Computed values

Zr6Ta2Ir5Ag3Sn6Ge2 (space group I-43m)
functional: HSEsol
calculated band gap in the presence of spin-orbit coupling: 1.03 eV
E_hull (compound itself excluded from the hull): 71 meV atom⁻¹

Br5 Ca4 Sb1 (space group P2/m)
functional: derived from HSE06 and from r2SCAN's bands fitted to HSE06's (with spin-orbit coupling)
calculated band gap in the presence of spin-orbit coupling: 2.05 eV

Ac8 Ba1 Ga8 O48 Sr7 Ti8 (space group F-43m)
functional: PBE0
calculated band gap in the presence of spin-orbit coupling: 5.61 eV
calculated density: 7.37 g/cm^3
E_hull (compound itself excluded from the hull): 10 meV atom⁻¹

Ge7 Mn1 O16 (space group Cmmm)
functional: HSE06 hybrid DFT
calculated band gap in the presence of spin-orbit coupling: 3.21 eV
E_hull (compound itself excluded from the hull): 1 meV atom⁻¹

La5Bi3Al8O24 (space group R3)
functional: HSE06 hybrid DFT
calculated band gap in the presence of spin-orbit coupling: 4.29 eV

Ba4Zr3TiO12 (barium zirconium titanium oxide) (space group I4mm)
functional: HSE06 hybrid DFT
calculated band gap in the presence of spin-orbit coupling: 4.19 eV
calculated density: 6.21 g/cm^3
E_hull (compound itself excluded from the hull): 10 meV atom⁻¹

Zn7CoTe8 (zinc cobalt telluride) (space group P-4m2)
functional: HSE06 hybrid DFT
calculated band gap in the presence of spin-orbit coupling: 1.86 eV

NaAlSn5 intermetallic (space group P1), temperature: 900, carriers: holes, doping: 19
functional: r2SCAN's bands with HSE06's correction to the gap (with spin-orbit coupling)
calculated band gap in the presence of spin-orbit coupling: 0.77 eV

Pb8MnTi7O24 (space group P4mm)
functional: HSE06 hybrid DFT
calculated band gap in the presence of spin-orbit coupling: 2.20 eV

Bi1 Ga1 Ge3 Hf4 O20 Sr3 (space group C2)
functional: HSE06 hybrid DFT
calculated band gap in the presence of spin-orbit coupling: 4.55 eV

MgHfN2 (space group R-3m), temperature: 300, carriers: holes, doping: 19
functional: r2SCAN's bands with HSE06's correction to the gap (with spin-orbit coupling)
calculated band gap in the presence of spin-orbit coupling: 2.11 eV

CdGeO3 perovskite (space group Pnma), temperature: 300, bands: hse06, carriers: electrons, doping: 19
functional: derived from HSE06 and from r2SCAN's bands fitted to HSE06's (with spin-orbit coupling)
calculated band gap in the presence of spin-orbit coupling: 2.94 eV

Ag2CdSnTe4 (space group I-4), temperature: 600, carriers: electrons, doping: 19
functional: r2SCAN meta-GGA
calculated band gap in the presence of spin-orbit coupling: 0.14 eV

Hg2As3P (space group P21), temperature: 600, carriers: holes, doping: 19
functional: r2SCAN's bands with HSE06's correction to the gap (with spin-orbit coupling)
calculated band gap in the presence of spin-orbit coupling: 1.05 eV

KSnSb (potassium tin antimonide) (space group P63mc), temperature: 600, carriers: electrons, doping: 19
functional: r2SCAN's bands with HSE06's correction to the gap (with spin-orbit coupling)
calculated band gap in the presence of spin-orbit coupling: 0.66 eV
observed: KSnSb (P63mc): optical gap = 0.54 eV (from a Tauc plot for an indirect gap, at an unstated temperature, by diffuse reflectance)

Ag3Ir5S9 (silver iridium sulfide) (space group P31m)
functional: HSE06 hybrid DFT
calculated band gap in the presence of spin-orbit coupling: 1.56 eV
calculated density: 8.07 g/cm^3
E_hull (compound itself excluded from the hull): 64 meV atom⁻¹

Ge2 S1 Se1 (space group Pmc21)
functional: derived from HSE06 and from r2SCAN's bands fitted to HSE06's (with spin-orbit coupling)
calculated band gap in the presence of spin-orbit coupling: 1.36 eV
observed: Ge2 S1 Se1 (alloy, Pnma): band gap = 1.38 eV (polarised absorption and photoreflectance)

Al2 Co1 O18 Sr6 Ta3 (space group Immm)
functional: HSE06 hybrid DFT
calculated band gap in the presence of spin-orbit coupling: 4.21 eV

Cl24 Ge4 Pd1 Rb6 (space group C2/m)
functional: HSE06 hybrid DFT
calculated band gap in the presence of spin-orbit coupling: 2.85 eV

Ba4HfTi3O12 (barium hafnium titanium oxide) (space group I4mm)
functional: HSE06 hybrid DFT
calculated band gap in the presence of spin-orbit coupling: 3.63 eV
calculated density: 6.69 g/cm^3
E_hull (compound itself excluded from the hull): 8 meV atom⁻¹

Ge3 O16 Si1 Ti4 (space group P-42m)
functional: HSE06 hybrid DFT
calculated band gap in the presence of spin-orbit coupling: 3.86 eV
calculated density: 4.50 g/cm^3
E_hull (compound itself excluded from the hull): 83 meV atom⁻¹

Cu4CdZnSn2S8 (space group P-42m)
functional: HSE06 hybrid DFT
calculated band gap in the presence of spin-orbit coupling: 1.13 eV

As1 O12 P2 Rh3 (space group Cmcm)
functional: HSE06 hybrid DFT
calculated band gap in the presence of spin-orbit coupling: 2.43 eV

TiSn7O16 (titanium tin oxide) (space group Cmmm)
functional: HSE06 hybrid DFT
calculated band gap in the presence of spin-orbit coupling: 3.24 eV

Al1 La3 Po6 (space group Cmc21), temperature: 900, carriers: holes, doping: 19
functional: r2SCAN's bands with HSE06's correction to the gap (with spin-orbit coupling)
calculated band gap in the presence of spin-orbit coupling: 0.93 eV